Calculated properties

As₂S₃, isolated sheet, -2% in-plane uniaxial strain perpendicular to the shortest lattice vector
functional: PBEsol
remark: without LO-TO splitting
highest-frequency Γ mode without LO–TO splitting: 399 1/cm

LiCaSn [P-6m2]
functional: r2SCAN
remark: without LO-TO splitting
highest-frequency Γ mode without LO–TO splitting: 347 1/cm

FeSi-type RuSi [P213]
functional: PBE
remark: without LO-TO splitting
highest-frequency Γ mode without LO–TO splitting: 435 1/cm

O3-NaCrO₂ [R-3m], -2% [1-100] uniaxial strain
functional: MACE-MPA-0+D3(BJ) (machine-learned potential)
remark: not the ground state; without LO-TO splitting
highest-frequency Γ mode without LO–TO splitting: 525 1/cm

TiNb₂Mo₃N₆ [P3m1]
functional: PET-OMAD-S (machine-learned potential)
remark: without LO-TO splitting
highest-frequency Γ mode without LO–TO splitting: 595 1/cm

TaIrCo2 [P4/mmm]
functional: LDA
remark: without LO-TO splitting
highest-frequency Γ mode without LO–TO splitting: 251 1/cm

CdI2-type HfSe₂
functional: PET-OMat-S+D3(BJ) (machine-learned potential)
remark: without LO-TO splitting
highest-frequency Γ mode without LO–TO splitting: 221 1/cm

SiO₂ [P6₄22], (0001) in-plane biaxial strain of -1.6%
functional: Vashishta (force field)
remark: without LO-TO splitting
highest-frequency Γ mode without LO–TO splitting: 616 1/cm
measured: unstrained SiO2 (P42/mnm): highest zone-centre phonon 966.2 cm⁻¹ (Raman)

YZr₃ [Pm-3m]
functional: PBE
remark: without LO-TO splitting
highest-frequency Γ mode without LO–TO splitting: 162 1/cm

tetragonal WSi₂ [I4/mmm], (100) in-plane biaxial strain of -0.5%
functional: PBEsol
remark: without LO-TO splitting
highest-frequency Γ mode without LO–TO splitting: 460 1/cm
measured: WSi2 (I4/mmm): highest zone-centre phonon 450 cm⁻¹ (film, Raman scattering)

B₃N₂P [Imm2]
functional: PET-OMAD-S (machine-learned potential)
remark: without LO-TO splitting
highest-frequency Γ mode without LO–TO splitting: 1009 1/cm

TiRuNiIr [P4mm]
functional: PET-OMat-S (machine-learned potential)
remark: without LO-TO splitting
highest-frequency Γ mode without LO–TO splitting: 243 1/cm

NiBr₂ [R-3m]
functional: vdW-DF-C09
remark: without LO-TO splitting
highest-frequency Γ mode without LO–TO splitting: 205 1/cm

Sr2InTaN4 [C2/m]
functional: PET-MAD-S 1.6+D3(BJ) (machine-learned potential)
remark: without LO-TO splitting
highest-frequency Γ mode without LO–TO splitting: 657 1/cm

L12 NbRh₃
functional: MACE-MPA-0 (machine-learned potential)
remark: without LO-TO splitting
highest-frequency Γ mode without LO–TO splitting: 191 1/cm

Pb₃ZrTi₂O₉ [P4/mmm]
functional: SevenNet-l3i5 (machine-learned potential)
remark: without LO-TO splitting
highest-frequency Γ mode without LO–TO splitting: 709 1/cm

NbN [P6₃mc]
functional: PET-OMAD-S (machine-learned potential)
remark: without LO-TO splitting
highest-frequency Γ mode without LO–TO splitting: 575 1/cm

In₄P₃As [Cm]
functional: GFN1-xTB (tight binding)
remark: without LO-TO splitting
highest-frequency Γ mode without LO–TO splitting: 341 1/cm

Ir₃Pb [Pm-3m]
functional: PBEsol
remark: without LO-TO splitting
highest-frequency Γ mode without LO–TO splitting: 173 1/cm

HfMoCN [R3m]
functional: SevenNet-0 (machine-learned potential)
remark: without LO-TO splitting
highest-frequency Γ mode without LO–TO splitting: 529 1/cm

SnSiGe2 [P-4m2], +3.6% uniaxial strain along [001], other dimensions held
functional: PBEsol
remark: without LO-TO splitting
highest-frequency Γ mode without LO–TO splitting: 345 1/cm

Sr₂HfSnO₆ [C2/m], at a pressure of 12 GPa
functional: PBEsol
remark: without LO-TO splitting
highest-frequency Γ mode without LO–TO splitting: 855 1/cm

Al2PSb [P3m1]
functional: PET-OMAD-S+D3(BJ) (machine-learned potential)
remark: without LO-TO splitting
highest-frequency Γ mode without LO–TO splitting: 415 1/cm

BaSrTi₂O₆ [P4mm], (001) in-plane biaxial strain of +3%
functional: PBEsol
remark: doubtful; without LO-TO splitting
highest-frequency Γ mode without LO–TO splitting: 752 1/cm

HfTi₂TaO₈ [Imm2]
functional: MACE-MPA-0 (machine-learned potential)
remark: without LO-TO splitting
highest-frequency Γ mode without LO–TO splitting: 728 1/cm

Ga₃AlPAs₃ [Pm]
functional: PBEsol
remark: without LO-TO splitting
highest-frequency Γ mode without LO–TO splitting: 412 1/cm

hcp Cu
functional: SevenNet-l3i5 (machine-learned potential)
remark: without LO-TO splitting
highest-frequency Γ mode without LO–TO splitting: 269 1/cm

FeSi-type CoSi
functional: vdW-DF
remark: without LO-TO splitting
highest-frequency Γ mode without LO–TO splitting: 404 1/cm
measured: highest zone-centre phonon 420 cm⁻¹ (single crystal, infrared reflectivity)

IrRuCo2 [P4/mmm]
functional: PET-OMat-S (machine-learned potential)
remark: without LO-TO splitting
highest-frequency Γ mode without LO–TO splitting: 220 1/cm

KLaNb2O6 [P4/mmm]
functional: MACE-MPA-0 (machine-learned potential)
remark: without LO-TO splitting
highest-frequency Γ mode without LO–TO splitting: 559 1/cm

W₂AgPt [Pmm2]
functional: EAM (force field)
remark: without LO-TO splitting
highest-frequency Γ mode without LO–TO splitting: 184 1/cm

Sn₃STe₂ [P-3m1], +2% [0001] uniaxial strain
functional: SevenNet-0 (machine-learned potential)
remark: without LO-TO splitting
highest-frequency Γ mode without LO–TO splitting: 184 1/cm